Simulation summary

Calculations on Ag2ZnF4 (silver zinc fluoride) (#139) with HSE06 yield a volume of 14.3 Å³/atom.
With PBEsol, we obtain for intermetallic Cr5Ir (#123) (+3% biaxial strain in the (001) plane) (remark: doubtful) a density of states within about 0.2 eV of the Fermi level of 0.966 states/eV per atom, a spin polarisation near the Fermi level of 20.29 %, a largest spin moment on one atom of 1.055 μB, a magnetocrystalline anisotropy (positive for an easy axis) of -0.178 meV/atom, a magnetocrystalline anisotropy per volume (positive for an easy axis) of -2.358 MJ/m³ and an orbital moment of the most magnetic element of 0.004 μB.
Calculations on CaMnO3 (calcium manganese oxide) (#221) with r2SCAN (remark: not the ground state) yield an energy of formation of -2.56 eV/atom. Measurements on CaMnO3 (Pnma) find a formation enthalpy of -1238 kJ/mol (powder).
Calculations on intermetallic NiAuSn6 (#148) with HSE06 yield a volume of 23.9 Å³/atom.